Calculations on C18H10Cl2N2O4 [P21/c] (at 2 GPa) with r2SCAN+D3(BJ) (remark: without LO-TO splitting) yield a top zone-centre optical mode of 3267 cm^-1.

Calculations on 3R β-CuCNS with PET-OMat-S (machine-learned potential) yield a volume of 17.5 Å3/atom. In the lab, CuCNS (Pbca) shows a volume of 16.53 Å³/atom (diffraction).

Calculations on MoCo5 [Cmmm] with LDA yield a magnetization M of 0.70 μB/atom.

Calculations on Ru4Ir5 [I4/mmm] with r²SCAN yield a volume of 13.9 Å3/atom.

With rev-vdW-DF2, we obtain for Ti2Ta2Nb2C3 [C2/m] (-0.75% biaxial strain in the (001) plane) a volume of 13.6 Å3/atom.

With LDA, we obtain for Hf3V3GeSi2 [P-62m] an E_form of -0.62 eV/atom.

Calculations on Ca2SnO4 (calcium orthostannate) [Pbam] ((001) biaxial strain, ε = +1.5%) with rigid-ion Morse (force field) yield an energy relative to the unstrained structure of 4.540 meV atom⁻¹ and a mean biaxial stress (tension positive) of 3.621 GPa.

Calculations on SrPtBr6 [R-3] (constrained to the SrNiBr6 lattice) with PBEsol yield an elastic stiffness coefficient c33 of 53.24 GPa, an elastic stiffness coefficient c44 of 13.62 GPa, a Poisson's ratio from the Hill-averaged bulk and shear moduli of 0.369, a longitudinal sound velocity vl (polycrystalline) of 3.133 km/s, an isotropic aggregate VS of 1.427 km/s and a Debye temperature from elastic wave velocities of 158.3 K.

With r²SCAN, we obtain for Zr8Cu2FeNi [P422] (under +3.6% shear between [001] and [110]) a density of states within about 0.4 eV of the Fermi energy of 1.161 states/eV per atom, an energy relative to the unstrained structure of 1.805 meV atom⁻¹ and a shear stress of 0.881 GPa.

With PBEsol, we obtain for NbCo2Fe [P4/mmm] (remark: not the ground state) a density of states within about 0.2 eV of the Fermi energy of 0.875 states/eV per atom, an average band velocity magnitude at EF of 3.127 10⁵ m/s, a spin polarization near the Fermi level of -24.76 %, a G_VRH of 76.05 GPa, a VRH Young's modulus of 203.9 GPa and an elastic stiffness coefficient c11 of 278.5 GPa.

With PBEsol, we obtain for Pt7Ni5 [Pmm2] ((010) biaxial strain, ε = -1%) a lattice constant a of 2.668 Å, a cell parameter along the b axis of 8.088 Å, a c lattice constant of 7.326 Å, a mass density of 17.43 g/cm^3, a mean NN distance of 2.556 Å and a d_min(Ni–first shell) of 2.524 Å.

Calculations on CsMg3CdAs3 [Pmm2] with PBEsol yield an E_form of -0.56 eV/atom.